Calculated properties

Mg10TlIn [C2] (-2.4% biaxial strain in the (001) plane) was studied in DFT-PBE (remark: doubtful), where its E$_{strained}$ − E$_{unstrained}$ equals 5.468 meV atom⁻¹.
An atomically thin sheet of gallium telluride (GaTe) was studied in DFT-PBE, where its lattice constant a equals 4.128 Å, its mean nearest-neighbor separation equals 2.589 Å and its out-of-plane distance between the outermost atoms equals 5.025 Å.
ScBi2FeO6 [R3] (+0.75% uniaxial strain along [0001]) was studied in DFT-PBEsol (remark: not the ground state), where its lowest zone-center optical phonon frequency (negative if imaginary) equals 82.93 1/cm.
strontium hafnium titanium oxide (Sr$_{2}$HfTiO$_{6}$) [Amm2] was studied in DFT-PBEsol (remark: doubtful), where its directionally averaged hole effective mass (harmonic mean) equals 1.341 mₑ.
Within PBE+D3(BJ), Cu2PbPAs [P4mm] (remark: doubtful: it includes the strain energy of another functional's geometry) is found to have a formation energy of 0.14 eV per atom.
NaH$_{6}$SO$_{6}$F [R3] was studied in SevenNet-0 (machine-learned potential), where its single-crystal elastic constant C44 equals 15.16 GPa.
Within GFN1-xTB (tight binding), GeSi3C6 [Cm] (remark: doubtful: it relaxed to a cell whose proportions differ from the given one's by over 8%) is found to have a calculated band gap E$_{g}$ of 0.00 eV.
zinc-blende CdSe was studied in PBE+D3(BJ), where its V/N equals 29.0 A^3/atom. When CdSe (P63mc) is measured, the volume is 28.05 Å³/atom (diffraction).
Within HSE06@PBE, SnMg$_{2}$SiO$_{6}$ [R3] is found to have a calculated band gap E$_{g}$ of 5.32 eV.
Within DFT-PBEsol, MgNiZn intermetallic [Imma] is found to have a d$_{max}$ from Zn to its first coordination shell of 2.456 Å.
Within GW (G₀W₀@PBE), tin silicide (SnSi$_{7}$) [P$\bar{4}$3m] is found to have a calculated band gap E$_{g}$ of 0.66 eV.
Ca2Si2AsP2Cl3 [Cm] was studied in DFT-PBEsol, where its calculated band gap E$_{g}$ equals 0.00 eV.
Pb2ZrTiO6 [P4mm] was studied in DFT-HSE06, where its calculated minimum vertical band gap equals 3.951 eV.
1T-PtSSe was studied in DFT-r2SCAN (remark: doubtful), where its near-Fermi-level density of states (DOS, window half-width ≈ 0.2 eV) equals 0.108 states/eV per atom.
Mn3AlC [Pm-3m] was studied in r2SCAN+rVV10, where its net magnetization equals 1.87 μB per atom. In the lab, Mn3AlC (Pm-3m) shows a net moment of 0.72 μB/atom (extrapolated to 0 K, from the saturation magnetisation, on an induction-melted alloy).
Within MACE-MPA-0 (machine-learned potential), lithium erbium selenide (LiErSe$_{2}$) [R$\bar{3}$m] (-1.2% biaxial strain in the (0001) plane) is found to have a V/N of 22.6 A^3/atom.